First-principles data

- Ru2Ni3Ag [P4/mmm]: r²SCAN wavenumber of the lowest-lying optical phonon at the Brillouin zone centre (negative if imaginary) 86.74 1/cm
- Sn2Si2CGe3 [Amm2], at 8 GPa: HSE wavenumber of the lowest-lying optical phonon at the Brillouin zone centre (negative if imaginary) 36.08 1/cm
- BaSrLaRuO₆ [No. 146]: SCAN0 (remark: not the ground state) calculated band-gap energy 3.63 eV
- PtAgCu₂ [No. 10]: BLYP atomic volume 15.5 Å³/atom
- Pt₂AsTe [No. 187]: AM05 formation energy -0.15 eV per atom
- RaPbSe₂ [No. 166]: r²SCAN electron band mass 0.25 m0
- V₂Ru₃Zn [No. 123], uniaxial [001] strain of -2.4%: HSE (remark: doubtful: the k-mesh, or the interpolation on it, may be too coarse) electronic density of states near the Fermi level (within about 0.2 eV) 0.332 states/eV per atom
- Ca₂HfNbSb₄ [No. 10]: HSE electronic density of states near the Fermi level (within about 0.2 eV) 0.408 states/eV per atom
- Ca₂RuPtO₆ [No. 12]: r²SCAN electronic density of states near the Fermi level (within about 0.4 eV) 0.130 states/eV per atom, degree of spin polarisation around EF -64.92 %, largest local magnetic moment (spin contribution) 1.509 μ_B, E_mix (ref. CaPtO₃ and CaRuO₃, both Cmcm) -27.12 meV/atom
- HfTi₂B₆ [No. 191]: MS2 formation energy -1.03 eV per atom
- CsPbGaCl₆ [No. 149]: r2SCAN+SOC calculated minimum direct band gap 3.845 eV
- wurtzite zinc sulfide [No. 186], external pressure of 6 GPa: PET-OMat-S (machine-learned potential) atomic volume 18.8 Å³/atom; vs expt.: ZnS (P63mc) at ambient pressure: volume 19.81 Å³/atom (diffraction)
- ZnSiSe3 [R-3]: GGA-PBEsol electron band mass 0.10 m0
- SrCaPt₂Ga [No. 44], (010) in-plane biaxial strain of -1.5%, no out-of-plane cell relaxation: SevenNet-0 (machine-learned potential) wavenumber of the lowest-lying optical phonon at the Brillouin zone centre (negative if imaginary) 57.58 1/cm
- MnFe₂Pt [No. 166]: rev-vdW-DF2 (remark: not the ground state; doubtful: it includes the strain energy of another functional's geometry) formation energy 0.16 eV per atom
- Hf3CN2 [Immm]: HISS+SOC electronic density of states near the Fermi level (within about 0.2 eV) 0.198 states/eV per atom
- CoNi₅ [No. 187]: PBEsol+DMFT largest long-lived d-shell local moment in the paramagnetic state 1.003 μ_B, largest instantaneous d-shell moment m_inst 1.683 μ_B, QP mass enhancement 2.309
- CsKPdC₂ [No. 156], in the RbKPdC₂ lattice: LDA calculated minimum direct band gap 1.790 eV
- KAuS [Pnma]: r²SCAN wavenumber of the lowest-lying optical phonon at the Brillouin zone centre (negative if imaginary) 20.25 1/cm
- MoSbBi [No. 139], external pressure of 4 GPa: HSE06+D3(BJ) atomic volume 22.0 Å³/atom
- Tl₂CaGeS₄ [No. 121]: r²SCAN formation energy -0.95 eV per atom
- SnPbGe₂Te₆ [No. 149], -1% (0001) biaxial strain: LDA electronic density of states near the Fermi level (within about 0.2 eV) 0.363 states/eV per atom, E(ε) − E(0) 1.246 meV/atom, mean biaxial stress (tension positive) -0.708 GPa
- Ir2Si [Fm-3m]: LAK atomic volume 15.1 Å³/atom
- TiNi₂In [No. 225]: r²SCAN atomic volume 14.0 Å³/atom